DFT results

Ac$_3$Al$_2$Sn$_2$ (Immm, No. 71) by r2SCAN+rVV10 → max. atomic moment 0.16 μ_B, magnetization 0.00 T, absolute DOS spin polarization at E$_F$ 0.00 %, magnetic energy difference ΔE = E$_{other}$ − E$_{FM}$ (lowest-energy other order) -6 meV per magnetic atom
BiCrO$_4$ (I4$_1$/amd, No. 141) by r2SCAN → max. atomic moment 0.84 μ_B, magnetization 0.14 T, magnetic energy difference ΔE = E$_{other}$ − E$_{FM}$ (lowest-energy other order) 23 meV per magnetic atom
MnB4 (Pnnm) by r2SCAN → max. atomic moment 0.73 μ_B
Co$_6$Mn$_5$Si (Immm, No. 71) by r2SCAN → max. atomic moment 3.08 μ_B, magnetization 1.81 T, absolute DOS spin polarization at E$_F$ 100 %, magnetic energy difference ΔE = E$_{other}$ − E$_{FM}$ (lowest-energy other order) 60 meV per magnetic atom
MnO$_4$Ta (P2/c, No. 13) by r2SCAN → max. atomic moment 3.26 μ_B, magnetization 0.00 T, magnetic energy difference ΔE = E$_{other}$ − E$_{FM}$ (lowest-energy other order) -1 meV per magnetic atom
Al$_3$MnTa$_2$ (R$\bar{3}$m, No. 166) by r2SCAN → max. atomic moment 2.91 μ_B, magnetization 0.00 T, absolute DOS spin polarization at E$_F$ 0.00 %, magnetic energy difference ΔE = E$_{other}$ − E$_{FM}$ (lowest-energy other order) -13 meV per magnetic atom
Cl$_8$Mn$_3$Na (C2/m, No. 12) by r2SCAN+rVV10 (remark: the magnetic order is undecided) → max. atomic moment 4.38 μ_B, magnetization 0.25 T, magnetic energy difference ΔE = E$_{other}$ − E$_{FM}$ (lowest-energy other order) -3 meV per magnetic atom
O$_3$VY (Pnma, No. 62) by HSEsol → max. atomic moment 1.48 μ_B, magnetization 0.00 T; vs observed: ordered moment 1.6 μB (distorted perovskite, below 71 K, for V, neutron scattering)